Simulation summary

TiGeSn2S4Se4 in P1; r2SCAN+D3(BJ); formation energy per atom -0.6 eV per atom
NaPVO4 in I-4; PBEsol (remark: without LO-TO splitting); highest-frequency Γ mode without LO–TO splitting 967 cm-1
Ti2V3Mn in R-3m; r2SCAN; density 5.938 g cm⁻³; ⟨dNN⟩ 2.517 Å; a-axis length 5.099 Å; cell length c 11.31 Å; average distance from the Mn site to its 6 nearest neighbors 2.391 Å
Ge2SSe2Te in P3m1; LDA; N(E) within ~0.2 eV of EF 0.418 states/eV per atom
Ca2PbSe3 in P-3m1; PBEsol; static dielectric constant κ 20
CsKNb2O6 in R3m; PBEsol; effective mass of electrons 1.17 m₀
SrNiGa3 in I4mm; SCAN; volume per atom 19 A^3/atom
CaMgBiH in P4/nmm; HSE06; computed min. direct gap 1.299 eV; hole effective mass (harmonic mean over directions) 0.226 m₀; Voigt–Reuss–Hill shear modulus 24.11 GPa; E_VRH 59.86 GPa; C11 83.96 GPa; C12 17.01 GPa
BeZn7S5Se3 in P3m1; r2SCAN; computed min. direct gap 2.228 eV
Zr2AlSiGe in Imm2; r2SCAN+SOC; N(E) within ~0.2 eV of EF 0.395 states/eV per atom
K2PbCl6 in P-3m1; r2SCAN (remark: without LO-TO splitting); highest-frequency Γ mode without LO–TO splitting 278 cm-1
GaSi2Ge in R3m; PBEsol; direction-averaged resistivity scaling figure of merit (ρ0λ) 7.387 10⁻¹⁶ Ω m²; ab-plane ρ × λ 10.18 10⁻¹⁶ Ω m²; (ρλ)_c 4.770 10⁻¹⁶ Ω m²; Poisson's ratio (Hill) 0.375; longitudinal sound speed in the polycrystalline material 4.808 km s⁻¹; transverse elastic wave velocity in the polycrystal 2.150 km s⁻¹
CdMg2Zn2S2Te3 in Cm; r2SCAN (remark: doubtful); hole effective mass (harmonic mean over directions) 0.381 m₀
SrSnSeTe in Pmm2; SevenNet-0 (machine-learned potential); minimum optical phonon frequency ω_min at the Γ point (imaginary modes negative) 35.30 cm-1
ScPd5Si in P4/mmm; PBEsol; C33 274.4 GPa; C44 73.99 GPa; Poisson's ratio (Hill) 0.316; longitudinal sound speed in the polycrystalline material 5.406 km s⁻¹; transverse elastic wave velocity in the polycrystal 2.802 km s⁻¹; Debye temperature from elastic wave velocities 377.3 K
Mg2GeO4 in Fd-3m, +1% biaxial strain in the (001) plane; r2SCAN; volume per atom 10 A^3/atom [observed: unstrained Mg2GeO4 (Fd-3m): volume = 10.01 Å³/atom (diffraction)]